Computed values

Crystal; Space group; measured; Theory; Volume [Å³ per atom]
gallium iridium selenide Ga2Ir3Se4; P21/c; -; r²SCAN; 18.3
intermetallic FeCo2Ni2Zn; P4/mmm; -; r²SCAN; 11.3
intermetallic KTa14Nb8Bi4; P4/mmm; -; r²SCAN; 21.4
intermetallic Ti6TaPd9; P4/mmm; -; r²SCAN; 15.6
Ga15CuAs15I; Cm; -; r²SCANh; 23.0
Pd8Sc2Si3As2; Cmce; -; r²SCAN; 16.2
Cd2NbSbO7; Imma; -; r²SCAN; 12.6
Cu3AgBa4S4F4; P4/nmm; -; HSE; 19.7
CuSeO4; P-1; -; r²SCANh; 12.1
Ta3Mo3S2; Amm2; -; r²SCAN+rVV10; 16.8
La5Ba2As3S4; R3m; -; r²SCAN; 29.3
As2SeS2; C2/m; -; r²SCAN+rVV10; 22.8
HgCuPd6RhRuSc10; P4/nmm; -; r²SCAN; 17.9
Ba2Pd3; Cmce; -; r²SCAN; 25.5
Lu2MgHfO6; R-3; -; r²SCAN; 12.5
CaAs2O6; C2/c; -; r²SCAN; 16.1
Ta2Ti2Al3La4Ba2CsO22; P21/c; -; r²SCAN; 13.1
ReOs3; P63/mmc; -; r²SCAN; 14.2
iron boride FeB2; Pmma; FeB2 (P6/mmm): volume 8.12 Å³/atom (diffraction); r²SCAN; 7.7
tantalum manganese silicide TaMn6Si6; P6/mmm; -; r²SCAN; 12.6
Sc5Ru4Ga; Cmmm; -; r²SCAN; 16.7
Ni26Zn8N9; Amm2; -; r²SCAN; 10.3
WIr4Tl; I4/mmm; -; r²SCAN; 17.5
Ca3GeSe3S; P21; -; r²SCAN+rVV10; 24.9
MgLiOF; Pnma; -; r²SCAN; 9.4
Zr3AlGe2Te3; Pmmn; -; r²SCAN+rVV10; 21.7
Cs2Te2; Pbam; -; r²SCAN+rVV10; 43.8
intermetallic MoIrPt2; C2/m; -; r²SCAN; 14.9
MnAs2; Pa-3; -; r²SCAN; 18.6
ZnRe2N4; P63/mmc; -; r²SCAN; 11.2
intermetallic Fe3Pd; P4/mmm; Fe3Pd (Pm-3m): volume 13.91 Å³/atom (diffraction); r²SCAN; 12.8
copper chromium oxide CuCrO4; P-1; -; r²SCAN+U+rVV10; 13.9